According to PET-OMAD-S (machine-learned potential), InAl₂GaAs₂Sb₂ (Pm) has an average volume per atom of 27.1 Å3/atom. At the DFT-HSE06 level, MgZnSSe (Pmm2) shows an average volume per atom of 22.9 Å3/atom. According to MEAM (force field), D022 VPt₃ (I4/mmm) (ε_biax = +3% in the (100) plane) has an average volume per atom of 14.9 Å3/atom. Measurements on unstrained VPt3 (I4/mmm) find a volume of 14.58 Å³/atom (diffraction). According to DFT-PBEsol, BeCd₅S₄Se₂ (Cm) has an average volume per atom of 23.8 Å3/atom. At the DFT-r2SCAN level, NaLi₃Sr₂O₄ (Cm) shows an average volume per atom of 12.9 Å3/atom. At the DFT-r2SCAN level, InGaAlAs3 (P3m1) (-1.5% uniaxial strain along [0001]) shows an average volume per atom of 24.4 Å3/atom. According to DFT-PBEsol, Pt2AuCu (P4/mmm) has an average volume per atom of 14.7 Å3/atom. At the r²SCAN+D3(BJ) level, Cd4Zn3S6Se (R3m) (at 4 GPa) shows an average volume per atom of 21.7 Å3/atom. According to AM05, Na₃Ba₂CaP₂Sb (Amm2) has an average volume per atom of 28.0 Å3/atom. At the TM level, Al₃B₃As₄Sb₂ (P3m1) shows an average volume per atom of 19.5 Å3/atom. According to AM05, Zr4GeSi (I422) has an average volume per atom of 19.2 Å3/atom. According to DFT-HSE06, Ir2RhNi (I-4m2) has an average volume per atom of 13.0 Å3/atom. At the DFT-r2SCAN level, scheelite-type strontium molybdate (ε_biax = +4.5% in the (100) plane) shows an average volume per atom of 15.3 Å3/atom. In experiments on unstrained SrMoO4 (I41/a), the volume is 14.55 Å³/atom (diffraction). According to PBEsol+D3, BiSbAs₂ (R3m) has an average volume per atom of 26.2 Å3/atom. At the PET-OMAD-S+D3(BJ) (machine-learned potential) level, TiAs₂S₆ (R3) (ε_biax = +0.75% in the (0001) plane) shows an average volume per atom of 21.3 Å3/atom. According to PET-OMat-S (machine-learned potential), cooperite (platinum(II) sulfide) (+1% strain applied along the [100] axis) has an average volume per atom of 19.1 Å3/atom. In the lab, unstrained PtS (P42/mmc) shows a volume of 18.36 Å³/atom (diffraction). At the optB88-vdW level, AuGaTe2 (I-42d) shows an average volume per atom of 31.7 Å3/atom. At the vdW-DF2 level, CsH₂N (Cm) (ε_biax = +2% in the (100) plane) shows an average volume per atom of 20.3 Å3/atom. According to AM05, SrAl2Se4 (P4/nbm) has an average volume per atom of 26.5 Å3/atom. According to PET-MAD-S 1.6 (machine-learned potential), ZrSc2Pt3Pd3In3 (Imm2) (+1% biaxial strain in the (100) plane) has an average volume per atom of 17.8 Å3/atom. At the PET-MAD-S 1.6 (machine-learned potential) level, wurtzite magnesium telluride shows an average volume per atom of 33.8 Å3/atom. When it is measured, the volume is 32.42 Å³/atom (diffraction). According to DFT-r2SCAN, CsKLi₄AsP (Pmm2) has an average volume per atom of 24.6 Å3/atom. According to DFT-r2SCAN, W2Ru (Cmmm) has an average volume per atom of 15.3 Å3/atom. At the r²SCAN+rVV10 level, Zr2NiP (Amm2) shows an average volume per atom of 16.6 Å3/atom. According to SG4, InGa₄P₅ (R3m) (+2% strain applied along the [0001] axis) has an average volume per atom of 21.2 Å3/atom. According to DFT-PBEsol, TaNiGa (F4̄3m) has an average volume per atom of 15.2 Å3/atom. According to DFT-r2SCAN, InBiS₄ (P2/c) has an average volume per atom of 24.8 Å3/atom. According to MACE-MPA-0 (machine-learned potential), CaY₂SnO₆ (R3) (ε_biax = +3% in the (101̄0) plane) has an average volume per atom of 14.9 Å3/atom. According to DFT-r2SCAN, Ni₂CuSn (I4/mmm) has an average volume per atom of 12.9 Å3/atom. When Ni2CuSn (Fm-3m) is measured, the volume is 13.05 Å³/atom (diffraction). At the PET-OMAD-S (machine-learned potential) level, dimolybdenum carbide (Mo₂C) (R3̄m) shows an average volume per atom of 12.1 Å3/atom. According to DFT-HSE06, Cu₄SnGeS₆ (Cm) has an average volume per atom of 19.5 Å3/atom. At the DFT-PBEsol level, ordered chalcopyrite zinc tin phosphide (ε_biax = +1.6% in the (100) plane) shows an average volume per atom of 22.6 Å3/atom.